beta-BeO by PET-MAD-S 1.6 (machine-learned potential) → atomic volume 7 Å³ per atom; vs observed: volume 6.97 Å³/atom (diffraction)
K2PoI6 in I4/m by vdW-DF → effective mass of electrons 0.70 m₀
Li4CaAs2 in R-3m by DFT-PBEsol → atomic volume 18 Å³ per atom
FeMn3Al4 in P4/mmm by DFT-PBEsol (remark: doubtful: it relaxed to a cell whose proportions differ from the given one's by over 8%) → density of electronic states g(E) within roughly 0.2 eV on either side of the Fermi level 0.727 states/eV per atom, spin polarisation near the Fermi level -41.52 %, G_VRH 81.01 GPa, Young's modulus E in the Hill approximation 207.0 GPa, C11 279.4 GPa, C12 96.14 GPa
BaSrCa2O2Te2 in P3m1 by MN12-SX → calculated band gap Eg 2.3 eV
CuAg2C3N3SeS2 in Cm by DFT-HSE06 (remark: doubtful: it includes the strain energy of another functional's geometry) → mixing enthalpy with respect to Cm CuAg2C3N3S3 and Cm CuAg2C3N3Se3 -1.658 meV/atom
InGaAlP3 in Pmm2 by DFT-PBEsol → lowest optical phonon frequency at Γ (imaginary shown as negative) 55.85 cm⁻¹, average ε∞ 9.987, orientation-averaged phonon thermal conductivity at 300 K 28.81 W/m-K, directionally averaged lattice thermal conductivity at 300 K without isotope scattering 29.05 W/m-K, long-wavelength index of refraction (isotropic average) 3.160
InGaSbAs in Pmc2_1 by AM05 (remark: doubtful: it includes the strain energy of another functional's geometry) → heat of formation -0.1 eV atom⁻¹
Ga2AlBAs4 in P-42m by B3PW91 → calculated min. direct gap 2.027 eV
NaTlS in P4/nmm by vdW-DF2 → heat of formation -0.9 eV atom⁻¹
ordered Mg0.5Zn0.5O in P-4m2, ε_biax = +1% in the (001) plane by B3LYP → calculated min. direct gap 3.880 eV; vs observed: Mg0.5Zn0.5O (alloy, P63mc): band gap 4.5 eV (film)
LaAuGa6 in P4/mmm, at 20 GPa by TM (remark: doubtful: the cell isn't fully relaxed) → density of electronic states g(E) within roughly 0.2 eV on either side of the Fermi level 0.234 states/eV per atom